First-principles data

Li4O5U (space group I4/m), (1 1 0) face, Li termination above O
functional: r2SCAN
outer atoms move out from slab middle (Li): -0.15 Å

gamma-B3BiO6, substitutional Be impurity at the B site (Be_B), site 4e at 0.32 0.66 0.79
functional: r2SCAN with HSE06 band edges
remark: further charges may be stable
zero phonon line (electron capture at charge 0): 3.84 eV
relaxation energy (electron capture at charge 0): 1.38 eV
mean phonon energy (electron capture at charge 0): 89 meV
classical barrier to nonradiative capture (electron capture at charge 0): 1.10 eV
emission peak if radiative (electron capture at charge 0): 2.46 eV
emission width at 300 K (electron capture at charge 0): 0.85 eV

As2Mg2Sr (space group P-3m1), substitutional Al impurity at the Mg site (Al_Mg)
functional: DD-RSH-CAM
remark: further charges may be stable
transition level above valence band (+1/0): 2.11 eV
transition level below conduction band (+1/0): 0.03 eV

ordered Mg0.5Zn0.5S (space group P-4m2), S-site vacancy (V_S)
functional: r2SCAN with HSE06 band edges
remark: further charges may be stable
unpaired electrons (charge +2): 0.00
unpaired electrons (charge 0): 0.00
unpaired electrons (charge -1): 1

TaO2 (space group Pbca), (302) surface, ending in Ta0.25O0.5 (out of TaO2) over Ta0.75O1.5 (out of TaO2) and TaO2
functional: r2SCAN
work function: 3.8 eV

C40 CrSi2, (10-10) face, 2 Si termination above Si, from the bulk band edges
functional: r2SCAN
electron affinity: 4.0 eV

1T-Se2Ti, neutral Ti-site vacancy (V_Ti), Ti-rich
functional: r2SCAN+rVV10
unrelaxed formation energy: 6.57 eV
change of net moment: 0.0 μB

AgCuHgSiSe4 (space group I-4), (103) surface, ending in Ag over Se, from the bulk band edges
functional: r2SCAN
electron affinity: 5.1 eV

ordered BaSe0.5S0.5 (space group R-3m), Ba interstitial (Ba_i), in the growth that favours it most
functional: r2SCAN+rVV10 with HSE06 band edges
remark: further charges may be stable
formation energy with Fermi level at valence band top (charge +2): -1.65 eV
formation energy with Fermi level at valence band top (charge +1): 1.06 eV

GaPdPtSc (space group F-43m), neutral Pd-site vacancy (V_Pd), Pd-rich
functional: r2SCAN
defect formation energy: 0.4 eV

CaGa2P2 (space group P6_3/mmc), substitutional C impurity at the P site (C_P)
functional: r2SCAN with HSE06 band edges
transition level above valence band (0/-1): 0.01 eV
transition level below conduction band (0/-1): 0.75 eV

ordered Cd0.75Zn0.25Se (space group P-43m), Cd antisite on the Zn site (Cd_Zn), in the growth that favours it most
functional: r2SCAN+rVV10 with HSE06 band edges
formation energy with Fermi level at valence band top (charge 0): -0.03 eV

O11Se2V2 (space group C2/c), O-site vacancy (v_O), site 8f at 0.15 0.12 0.91
functional: DD-RSH-CAM
transition level above valence band (+2/0): 3.00 eV
transition level below conduction band (+2/0): 2.45 eV

cubic Hf3N4 (space group I-43d), neutral Hf vacancy, Hf-rich
functional: r2SCAN
unrelaxed formation energy: 11.92 eV
change of net moment: 0.0 μB

Ca3Ga4Ge2 (space group C2/m), (2 0 1) face, a half layer of Ca termination above Ga
functional: r2SCAN
surface energy: 1.0 J/m2

ordered Hf0.5Zr0.5O2 (space group Pc), substitutional Ga impurity at the Hf site next to a substitutional Ti impurity at the Hf site (Ga_Hf–Ti_Hf), an ordered alloy
functional: PBE0
transition level above valence band (0/-1): 1.34 eV
transition level above valence band (-1/-2): 4.34 eV
transition level above valence band (-2/-3): 5.58 eV

Ag2Al2Se3S (space group C2), Ag vacancy
functional: r2SCAN with HSE06 band edges
transition level above valence band (0/-1): 0.13 eV
transition level below conduction band (0/-1): 2.37 eV

CdS3Zn2 (space group Cc), S antisite on the Zn site (S_Zn), site 4a at 0.0 0.25 0.5
functional: r2SCAN with HSE06 band edges
zero phonon line (hole capture at charge -1): 1.81 eV
relaxation energy (hole capture at charge -1): 1.04 eV
emission peak if radiative (hole capture at charge -1): 0.76 eV
emission width at 300 K (hole capture at charge -1): 0.56 eV

1T-TiS2 (space group P-3m1), F on S's site, in the growth that favours it most
functional: r2SCAN+rVV10 with HSE06 band edges
formation energy with Fermi level in mid gap: 0.37 eV

CaMgP2O7 (space group P-1), O vacancy, site 2i at 0.37 0.1 0.66, in the growth that favours it most
functional: r2SCAN with HSE06 band edges
remark: further charges may be stable
formation energy with Fermi level in mid gap: 1.49 eV

Ca2O3Zn (space group Cmc2_1), Zn interstitial (Zn_i)
functional: r2SCAN with HSE06 band edges
remark: further charges may be stable
unpaired electrons (charge +2): 0.00
unpaired electrons (charge +1): 1
unpaired electrons (charge 0): 0.00

Ta0.5Cr0.5Si2 (space group P6222), random alloy
functional: r2SCAN
energy of formation: -0.3 eV/atom

hexagonal Ge2Sb2Te5 (space group P-3m1), (10-10) surface, ending in Te (out of SbTe2) over SbTe (out of SbTe2) and Ge2Te
functional: r2SCAN+rVV10
work function: 4.7 eV
experiment: Ge2Sb2Te5 (metastable rock salt, Fm-3m): work function = 5.1 eV (film, (111) face, laser photoemission)

CrF6W (space group R-3), (11-20) face, F termination above F and F
functional: r2SCAN+U
computed gap at face: 1.71 eV

TaOI2 (space group C2/m), S on O's site
functional: r2SCAN+rVV10 with HSE06 band edges
unpaired electrons (charge 0): 0.00
unpaired electrons (charge -1): 1

marcasite P2Ru, (0 1 0) face, P termination above Ru, from the bulk band edges
functional: HSE06
ionization energy: 6.2 eV

Fe3GeSn (space group R-3m), (01-12) face, FeGe termination above 2 Fe
functional: r2SCAN
surface energy: 1.2 J/m2

AgAl2CuTe4 (space group I-4), (1 0 1) face, Te termination above Al, from the bulk band edges
functional: HSE06
ionization energy: 5.6 eV

Bi2Ge2S5 (space group P-3m1)
functional: HSE06
computed layer band gap: 1.14 eV

Ta6MoIr (space group I4/mmm), (101) surface, ending in half a plane of Ir over Ta
functional: r2SCAN
surface energy: 3.2 J/m2

BaGdAuSe3 (space group Cmcm), (130) surface, ending in Au over BaSe, from the bulk band edges
functional: HSE06
electron affinity: 2.5 eV

I2Sn (space group C2/m), (0 0 1) face, a half layer of Sn termination above I, from the bulk band edges
functional: HSE06
ionization energy: 5.5 eV
experiment: I2Sn (C2/m): ionisation energy = 5.64 eV (film, UPS)